Simulation summary

When rhombohedral GeSb₃Te₅I [R3m, #160] is calculated with r2SCAN+D4, the calculated least direct gap is 0.68 eV.
We ran HSE06 on rhombohedral Tl₂HfCl₆ [R3̄, #148] and found that its calculated least direct gap is 5.17 eV.
We ran HSE06 on BiAsO4 [Cmcm] and found that its calculated least direct gap is 4.92 eV.
We ran r2SCAN+D3 on hexagonal Lu₂PtH₂Se [P6̄m2, #187] and found that its calculated least direct gap is 1.79 eV.
When monoclinic NaNbN₂ [P2/c, #13] is calculated with HSE06, the calculated least direct gap is 2.67 eV.
We ran HSE06 on orthorhombic NaSnAs [Pca2₁, #29] and found that its calculated least direct gap is 0.92 eV. Experimentally, NaSnAs (P63mc) has a smallest direct gap of 0.76 eV (powder, diffuse reflectance).
When orthorhombic K₃TlO₂ [Iba2, #45] is calculated with BEEF-vdW, the calculated least direct gap is 0.93 eV.
When KMnInAs2 [P3m1] is calculated with r2SCAN, the calculated least direct gap is 0.11 eV.